{"formula": "CdZnTe₂", "sg": "R3m, #160", "case": "(112̄0) slab, slab thickness = 6.6 Å", "xc": "PBEsol", "IP [eV]": 5.25}
{"formula": "Ga2PAs", "sg": "R3m", "case": "neutral P vacancy (site 2 of 2), 32-atom cell, from the pure elements", "xc": "PBE", "remark": "doubtful: it includes the strain energy of another functional's geometry", "energy of formation [eV]": 2.78}
{"formula": "cubic HgTe", "sg": "F4̄3m, #216", "case": "(110) slab, slab thickness = 9.2 Å", "xc": "HSEsol", "IP [eV]": 5.36, "experiment": "HgTe (F-43m): ionisation energy 5.5 eV (photoelectric threshold)"}
{"formula": "α-cristobalite GeO₂", "sg": "P4₁2₁2, #92", "case": "(100) slab, slab thickness = 5.0 Å", "xc": "PBE", "EA [eV]": 4.77}
{"formula": "cubic Laves phase Au₂Bi", "case": "neutral bismuth monovacancy, 24-atom host supercell, Bi-rich regime", "xc": "PET-MAD-S 1.6 (machine-learned potential)", "energy of formation [eV]": 0.72}
{"formula": "HfWO₄", "sg": "P1̄, #2", "case": "(100) slab, slab thickness = 15.0 Å", "xc": "r2SCAN", "electronic density of states near the Fermi level (within about 0.2 eV) [states/eV per atom]": 0.221}
{"formula": "In3P2Sb", "sg": "I-4m2", "case": "(100) surface, 8.6 Å film", "xc": "PBEsol", "EA [eV]": 4.04}
{"formula": "HfSnO₄", "sg": "Cmmm, #65", "case": "(100) slab, slab thickness = 6.8 Å", "xc": "optB88-vdW", "E_surf [J/m^2]": 1.00}
{"formula": "AuIn₂Sn₂", "sg": "C2/m, #12", "case": "(001) slab, slab thickness = 19.1 Å", "xc": "PBE", "avg. NN distance rNN [Å]": 2.975, "distance between the top and bottom atomic planes of the slab [Å]": 17.02, "closest atom–atom distance [Å]": 2.905}
{"formula": "low cristobalite (SiO₂)", "case": "(001) slab, slab thickness = 7.1 Å", "xc": "HSE06@PBE", "calculated E_gap [eV]": 5.35, "experiment": "bulk SiO2 (quartz, P3121): band gap 9.0 eV (approximate)"}
{"formula": "ReSSe", "sg": "P1̄, #2", "case": "chlorine dopant on a sulfur site (site 1 of 2), 25% Cl doping", "xc": "LDA (VWN)", "calculated largest energy gap near the Fermi level [eV]": 0.679, "calculated energy gap between occupied and unoccupied states [eV]": 0.000, "experiment": "undoped ReSSe (alloy, P-1): optical gap 1.39 eV (exciton peak in optical absorption)"}
{"formula": "GaAlN₂", "sg": "Pmn2₁, #31", "case": "(100) slab, slab thickness = 4.8 Å", "xc": "PBE", "EA [eV]": 3.90}
{"formula": "Hf₄AuZn", "sg": "C2/m, #12", "case": "(100) slab, slab thickness = 5.7 Å", "xc": "PBEsol", "electronic density of states near the Fermi level (within about 0.2 eV) [states/eV per atom]": 2.097}
{"formula": "ZrAs₂", "sg": "Pnma, #62", "case": "bismuth dopant on an arsenic site (7-fold site), 1 out of 16", "xc": "WC", "remark": "doubtful: it includes the strain energy of another functional's geometry", "energy of substitution [eV]": 1.30}
{"formula": "AuAsP₂Se₇", "sg": "C2, #5", "case": "2D sheet, 1 layer thick", "xc": "PET-OMat-S+D3(BJ) (machine-learned potential)", "cleavage energy Ecl [J/m^2]": 0.36}
{"formula": "FeCo₂Ni₃", "sg": "P4mm, #99", "xc": "r2SCAN", "electronic density of states near the Fermi level (within about 0.2 eV) [states/eV per atom]": 0.826, "spin polarisation of the electronic states near the Fermi level [%]": -69.60, "max. atomic spin moment ms [Bohr magnetons]": 2.868}
{"formula": "YNbO₄", "sg": "P2/c, #13", "case": "tungsten dopant on a niobium site, 1 out of 4", "xc": "r2SCAN", "net spin magnetic moment per cell [Bohr magnetons]": 1, "max. atomic spin moment ms [Bohr magnetons]": 0.707}
{"formula": "Janus PtSSe", "sg": "P3m1, #156", "case": "2D sheet, 5 monolayers", "xc": "PBEsol", "remark": "doubtful", "work function φ [eV]": 5.49}
{"formula": "Hf₂ZrS₄Te₂", "case": "neutral zirconium-on-hafnium antisite defect in a sheet, 36-site supercell", "xc": "HSE06@PBE", "calculated largest energy gap near the Fermi level [eV]": 1.365, "calculated energy gap between occupied and unoccupied states [eV]": 1.365}
{"formula": "KSnO₃", "sg": "P4mm, #99", "xc": "PBE+D3", "C11 [GPa]": 101.3, "C12 [GPa]": 59.91, "C13 [GPa]": 27.22, "C33 [GPa]": 44.25, "C44 [GPa]": 19.96}
{"formula": "SnPtSe₄", "sg": "P3̄m1, #164", "case": "antimony dopant on a tin site, 1 out of 4", "xc": "rVV10", "electronic density of states near the Fermi level (within about 0.4 eV) [states/eV per atom]": 0.284}
{"formula": "Be₂ZnCd₃Te₆", "sg": "P1, #1", "xc": "PBEsol", "average distance between Cd and its 4 nearest neighbours [Å]": 2.789}
{"formula": "SnBiSbTe4", "sg": "R3m", "case": "sheet, 1 layer", "xc": "WC", "EA [eV]": 4.38}
{"formula": "W3Mo4", "sg": "R3m", "xc": "PBEsol", "remark": "doubtful", "electronic density of states near the Fermi level (within about 0.4 eV) [states/eV per atom]": 0.567}